Within DFT-PBE, a neutral Ru vacancy (VRu) in LaRu₂Si₂ (space group No. 139) (25-atom cell, from the pure elements) is found to have a defect formation energy of 2.5 eV.
Within DFT-PBE, NiCuAl (space group No. 8) is found to have a formation enthalpy of -0.3 eV per atom.
Within PBE+D3(BJ), SnGeSi₈C₁₀ (space group No. 1) (remark: doubtful: it includes the strain energy of another functional's geometry) is found to have an energy relative to the composition-weighted average of SnSi₄C₅ and GeSi₄C₅ in their Cm forms of 4.840 meV/atom.
Within DFT-PBE, Ca₄SnPbO₈ (space group No. 10) is found to have a me* of 0.43 m_0.
the (010) Ta₂NbCN₂ surface (space group No. 38) (4.6 Å film) was studied in DFT-PBEsol, where its specific surface energy equals 3.6 J m⁻².
the (100) NiPt surface (space group No. 12) (4.4 Å film) was studied in CHGNet 0.3.0 (machine-learned potential), where its specific surface energy equals 1.3 J m⁻².
Within DFT (LDA), CoCuAl (space group No. 216) is found to have a net magnetic moment μ of 0.0 μB per atom.
Within DFT (LDA), a 2D sheet of 1T-TiSe₂ (space group No. 164) (4 layers) is found to have a density of states within about 0.2 eV of the Fermi energy of 0.322 states/eV per atom.
Within DFT-PBE, the (010) face of sinoite (Si₂N₂O) (5.5 Å film) is found to have a specific surface energy of 2.0 J m⁻².
Within SCAN, TiTaWN₃ (space group No. 156) is found to have a density of states within about 0.4 eV of the Fermi energy of 0.253 states/eV per atom.
A 2D sheet of 2H-WS₂ (space group No. 194) (1 layer) was studied in rev-vdW-DF2, where its calculated band gap equals 1.9 eV. Experimentally, WS2 (monolayer, P63/mmc) has an optical gap of 1.97 eV (monolayer, photoluminescence).
Within DFT-HSE06, GeTiSn2O8 (space group R3m) (remark: doubtful: it includes the strain energy of another functional's geometry) is found to have an energy relative to the composition-weighted average of GeTi₃O₈ and GeSn₃O₈ in their R3m forms of -13.29 meV/atom.